Sr3CaCu2 in P4/mmm
functional: PBEsol
ΔHf: 0.07 eV per atom

HgBa2S2Br2 in C2/m
functional: SevenNet-0 (machine-learned potential)
ΔHf: -1.66 eV per atom

orthorhombic barium lead oxide
functional: HSE06
volume per atom: 15.5 Å^3/atom
measured: volume = 15.44 Å³/atom (diffraction)

HgCdZnSe2Te in Cm
functional: Stillinger-Weber (force field)
S-wave velocity of the polycrystalline material: 1.819 km s⁻¹
Debye temperature from elastic constants: 200.4 K

GaLuAg2Se4 in I-4
functional: HSE06
remark: without LO-TO splitting
highest Γ-point phonon frequency: 237 cm-1

PtAgNaF6 in P312
functional: r²SCAN-L
calculated minimum vertical band gap: 1.687 eV

CaRbCsH4 in I4mm
functional: RPA@r²SCAN
remark: doubtful: it includes the strain energy of another functional's geometry
ΔHf: -0.44 eV per atom

AlAsSe3 in C2/m
functional: MACE-MPA-0+D3(BJ) (machine-learned potential)
lowest q = 0 optical phonon frequency ν_opt (minus sign if imaginary): 39.87 cm-1

CdAgCl3 in P-31m
functional: r2SCAN
remark: doubtful
harmonic mean of the directional hole effective masses: 1.500 m_0

Ca4LiB3N6 in Im-3m
functional: r2SCAN
remark: without LO-TO splitting
highest Γ-point phonon frequency: 1763 cm-1

Au2HgSnSeTe3 in Cm
functional: MACE-MPA-0 (machine-learned potential)
volume per atom: 33.2 Å^3/atom

SiTiN2O in I4mm
functional: SevenNet-0 (machine-learned potential)
elastic tensor component C44: 31.42 GPa
Poisson's ratio (Voigt–Reuss–Hill average): 0.376

KGeP in P63mc
functional: PBEsol
harmonic mean of the directional hole effective masses: 0.326 m_0
GH: 26.47 GPa
polycrystalline Young's modulus (Hill): 65.03 GPa
elastic tensor component C11: 85.43 GPa
elastic tensor component C12: 25.28 GPa

ordered Ga0.6In0.4Bi in I-4m2
functional: HSE06
volume per atom: 34.5 Å^3/atom

AlGa2InSb4 in P3m1
functional: HSE06
calculated minimum vertical band gap: 0.590 eV
harmonic mean of the directional hole effective masses: 0.116 m_0

AlRhW in P3_112
functional: PBEsol
average DOS within approximately ±0.2 eV of the Fermi level: 0.585 states/eV per atom
GH: 57.46 GPa
polycrystalline Young's modulus (Hill): 159.5 GPa
elastic tensor component C11: 323.9 GPa
elastic tensor component C12: 209.2 GPa
elastic tensor component C13: 158.4 GPa